{"compound": "Sn3Se", "space_group": "Pmm2, orthorhombic", "method": "HSE06", "computed band gap [eV]": 0.00}
{"compound": "GaMn7N", "space_group": "P4mm, tetragonal", "method": "r2SCAN", "formation energy [eV per atom]": -0.23}
{"compound": "Ga7TiB8F32", "space_group": "P1, triclinic", "method": "r2SCAN", "largest atomic moment [μB]": 1.44, "magnetisation [T]": 0.00, "lead of parallel spins over the best other order [meV per magnetic atom]": -1}
{"compound": "Zn4Se3S(11-20) surface", "space_group": "R3m, rhombohedral", "method": "r2SCAN", "adsorption energy of whole H2 in r2SCAN [eV]": -0.06}
{"compound": "HgMgSe2", "space_group": "I-42d, tetragonal", "method": "HSE06", "computed least direct gap [eV]": 1.64, "computed band gap with spin-orbit coupling [eV]": 1.53, "density [g/cm³]": 5.71, "energy above competing phases [meV/atom]": 11}
{"compound": "Ga2AgLi2(01-15) surface", "space_group": "R-3m, rhombohedral", "method": "r2SCAN", "work function [eV]": 4.01}
{"compound": "InBiO2", "space_group": "P63/mmc, hexagonal", "method": "HSE06", "formation energy [eV per atom]": -1.17}
{"compound": "Mo6RbSe7", "space_group": "R-3, rhombohedral", "method": "r2SCAN", "volume [Å³ per atom]": 24.0, "experiment": "volume 23.13 Å³/atom (diffraction)"}
{"compound": "Cu2YTe3", "space_group": "C2/m, monoclinic", "system": "neutral copper vacancy defect, Cu-rich growth conditions", "method": "r2SCAN+rVV10", "formation energy [eV]": 0.55}
{"compound": "Tl2GeO3", "space_group": "Cmc21, orthorhombic", "method": "r2SCAN", "bulk modulus [GPa]": 19}
{"compound": "Ti4CO5", "space_group": "C2/m, monoclinic", "system": "neutral oxygen vacancy defect, O-rich growth conditions", "method": "r2SCAN", "formation energy [eV]": 5.45}
{"compound": "chalcopyrite BeGeP2", "method": "derived from a search for surface states (r2SCAN)", "remark": "may differ on a face or cut of like energy", "share of the crystal's semilocal gap that the face keeps [%]": 61}
{"compound": "V2NiS4", "space_group": "P-3m1, trigonal", "method": "r2SCAN+rVV10", "exfoliation energy [meV/Å²]": 27.1}
{"compound": "PtTiSi", "space_group": "Pnma, orthorhombic", "system": "interstitial selenium atom", "method": "r2SCAN", "volume that one added Se atom takes up [Å³]": 28.4, "change of the cell's net moment with one Se atom added [μB]": 0.00}
{"compound": "AlZn2Ti5(001) surface", "space_group": "P4/mmm, tetragonal", "system": "slab: large", "method": "r2SCAN", "adsorption energy of H by r2SCAN [eV]": -1.066}
{"compound": "AgZr2Mg", "space_group": "P4mm, tetragonal", "method": "r2SCAN", "magnetic moment [μB per atom]": 0.00}
{"compound": "V2SrO5(021) surface", "space_group": "Pmmn, orthorhombic", "method": "band alignment (HSE06, as a correction to r2SCAN+rVV10)", "remark": "about 1.3 eV less on a face of like energy", "barrier for holes from GaAs by HSE06 at the most stable face [eV]": 1.30}
{"compound": "Mg4Te3S", "space_group": "Pmm2, orthorhombic", "method": "r2SCAN+rVV10", "volume [Å³ per atom]": 30.3}
{"compound": "W12RhSc11O48", "space_group": "P2/m, monoclinic", "method": "r2SCAN+U", "largest atomic moment [μB]": 0.45, "magnetisation [T]": 0.00, "lead of parallel spins over the best other order [meV per magnetic atom]": -3}
{"compound": "rock-salt ytterbium monoxide(211) surface", "method": "r2SCAN+rVV10", "surface energy [J/m²]": 1.80}
{"compound": "ZnIrZr2(10-1) surface", "space_group": "P21/m, monoclinic", "method": "BEEF-vdW, on RPBE's structures", "adsorption energy of H by BEEF-vdW [eV]": -0.48}
{"compound": "Cr2GaC", "space_group": "P63/mmc", "system": "(20-21) surface", "method": "r2SCAN", "surface energy [J/m²]": 1.95}
{"compound": "niobium oxyphosphate", "space_group": "P4/nmm, tetragonal", "method": "HSE06", "computed band gap [eV]": 4.99}
{"compound": "TiNbB2", "space_group": "Amm2", "method": "r2SCAN", "density [g/cm³]": 6.13, "energy above competing phases [meV/atom]": -1, "cohesive energy [eV/atom]": 6.75, "states at Fermi level [per eV per atom]": 0.40}
{"compound": "SnHf4Ca23O32", "space_group": "Amm2, orthorhombic", "method": "r2SCAN0", "volume [Å³ per atom]": 14.4}
{"compound": "MoSmO4Cl(001) surface", "space_group": "C2/m, monoclinic", "method": "r2SCAN", "adsorption energy of whole H2 in r2SCAN [eV]": -0.15}
{"compound": "HfSi2O6", "space_group": "C2/c, monoclinic", "method": "HSE06 with spin-orbit coupling", "computed band gap [eV]": 7.43}
{"compound": "Y2Si3O3N4", "space_group": "P-421m, tetragonal", "method": "PBEsol", "volume [Å³ per atom]": 11.7}
{"compound": "SnZr3O8", "space_group": "P-43m, cubic", "method": "r2SCAN", "shear modulus [GPa]": 45, "Young's modulus [GPa]": 126}
{"compound": "Ga3Sb(NO2)4(NO3)16", "space_group": "I-4", "system": "(100) surface", "method": "r2SCAN+rVV10", "surface energy [J/m²]": 0.20}
{"compound": "VMn2Ge", "space_group": "Fm-3m, cubic", "method": "r2SCAN", "largest atomic moment [μB]": 3.48, "magnetisation [T]": 1.03, "size of the spin polarisation at Fermi level [%]": 46}
{"compound": "Li16Tl15Zn16PdS32", "space_group": "P1", "method": "r2SCANh", "remark": "the magnetic order is undecided", "largest atomic moment [μB]": 0.65, "magnetisation [T]": 0.01}